DFT results

C₅Ge₃Si₄Sn₄ in #6; DFT-LDA; electronic density of states near the Fermi level (within about 0.4 eV) 0.135 states/eV per atom
chalcopyrite GaInP₂; HSE06@PBE; calculated direct band gap 1.949 eV; vs experiment: Ga0.5In0.5P (alloy, F-43m): band gap 1.9 eV (298 K, direct, random alloy (disordered Ga/In))
GePbSn in #44; r2SCAN meta-GGA; calculated E_g 0.00 eV
LuO₇Si₂Ti in #15; SevenNet-l3i5 (machine-learned potential); volume per atom 12.0 Å³ per atom
RbMgNiF6 in Imma; r2SCAN meta-GGA; maximum local spin moment 2.190 μ_B
AlInO₆Zn₃ in #160, [11̄00] axis strained uniaxially by -1.2%; PET-OMat-S (machine-learned potential); strain energy per atom 0.779 meV per atom; uniaxial stress σ (positive in tension) -1.736 GPa
marcasite-type ruthenium diphosphide in #58, +3% equibiaxial strain in (100); DFT (PBEsol); calculated direct band gap 0.956 eV
CoPtRuTa in #99; DFT (PBE); volume per atom 14.6 Å³ per atom
barium metastannate in #194; DFT (PBEsol); volume per atom 14.6 Å³ per atom; vs experiment: BaSnO3 (Pm-3m): volume 13.87 Å³/atom (diffraction)
B2 RuAl in Pm-3m; DFT (PBE); electronic density of states near the Fermi level (within about 0.2 eV) 0.812 states/eV per atom; average v_F 5.455 10⁵ m/s
HfS₄Sn in #65; DFT (PBE); longest Hf bond length in the first coordination shell 2.584 Å
GeSi₃ in #160; HSEsol; calculated E_g 1.01 eV
beta-tritin tetranitride in #176, +3% biaxial strain in (0001), no Poisson relaxation; PBEsol+D3; calculated E_g 0.00 eV; vs experiment: unstrained Sn3N4 (γ, spinel, Fd-3m): band gap 1.55 eV
CuInO₈W₂ in #3; DFT (PBEsol); formation energy per atom -1.86 eV atom⁻¹
Ni2Ge in Pnma, -0.75% biaxial strain in the (010) plane; CHGNet 0.3.0 (machine-learned potential); volume per atom 11.9 Å³ per atom
Al₂As₃In₃Sb₂ in #160; DFT (PBE); formation energy per atom -0.21 eV atom⁻¹
Mo₂SSe₃, 2D form, ε_biax = -1.5% in plane; rSCAN; average electron effective mass 0.62 m0
CHf₂N₂Ti in #156, -0.5% equibiaxial strain in (112̄0); DFT (PBE); calculated E_g 0.00 eV
NaCl-type strontium monosulfide, +3.6% biaxial strain in (110), no Poisson relaxation; DFT (PBE); average nearest-neighbor distance ⟨d_NN⟩ 3.086 Å; shortest S–neighbor distance in the first coordination shell 3.086 Å; longest S bond length in the first coordination shell 3.140 Å
HgS₂Zn in #156; Stillinger-Weber (force field); bulk modulus K 87 GPa
VO2 in Pa-3, at 8 GPa; DFT (PBE); total magnetic moment per atom 0.33 μ_B/atom
Ge₂HfO₈V in #21; MACE-MPA-0 (machine-learned potential); volume per atom 12.0 Å³ per atom
Re₂Se₃Te in #156, keeping the W₂Se₃Te lattice; PBE+D3(BJ); total magnetic moment per atom 0.03 μ_B/atom
Cd3Zn3S5Se in Cm, +0.5% biaxial strain in the (001) plane; DFT (PBEsol); longest Se bond length in the first coordination shell 2.597 Å; (001) out-of-plane strain -0.482 %
CsF₂Na in #166; revPBE; volume per atom 21.0 Å³ per atom
Hf₃N₅Zr₂ in #166, -1.5% biaxial strain in (0001), no Poisson relaxation; WC; electronic density of states near the Fermi level (within about 0.2 eV) 0.324 states/eV per atom
titanium(IV) oxide-II in #60, -3% equibiaxial strain in (010); DFT (PBE); m_h* (harmonic average over directions) 1.203 m0; strain energy per atom 21.38 meV per atom; mean in-plane stress σ_∥ (positive = tensile) -10.62 GPa; vs experiment: unstrained TiO2 (anatase, I41/amd): hole mass 0.8 m_e
Al₂GaInN₄ in #115; DFT-LDA; formation energy per atom -1.09 eV atom⁻¹
CrNiSb in P-62m; PET-OMat-S (machine-learned potential) (remark: without LO-TO splitting); ω_max(Γ) 235 cm⁻¹
cubic Laves phase Pd₂Sr in #227; PET-MAD-S 1.6 (machine-learned potential); volume per atom 20.2 Å³ per atom; vs experiment: volume 19.77 Å³/atom (diffraction)
AlBAs2 in Amm2; DFT-LDA; formation energy per atom 0.41 eV atom⁻¹
Ta3Al3C5 in P63/mmc, +1% uniaxial strain along [1-100]; DFT (PBEsol); volume per atom 11.1 Å³ per atom